WS2 (space group P63/mmc), 2D form, 1 layer | DFT (PBE) | VBM depth below vacuum: 5.69 eV; vs measured: WS2 (R3m): ionisation energy = 5.74 eV (film, 1 layer)